Computed values

formula  symmetry  functional  calculated band gap [eV]  measured
2H-AlN  -  PBEsol0  6.18  band gap = 6.2 eV (2H, direct)
HfN  P63/mmc  GGA-PBE  0.00  HfN (Fm-3m): band gap = 0 eV (a metal, no gap)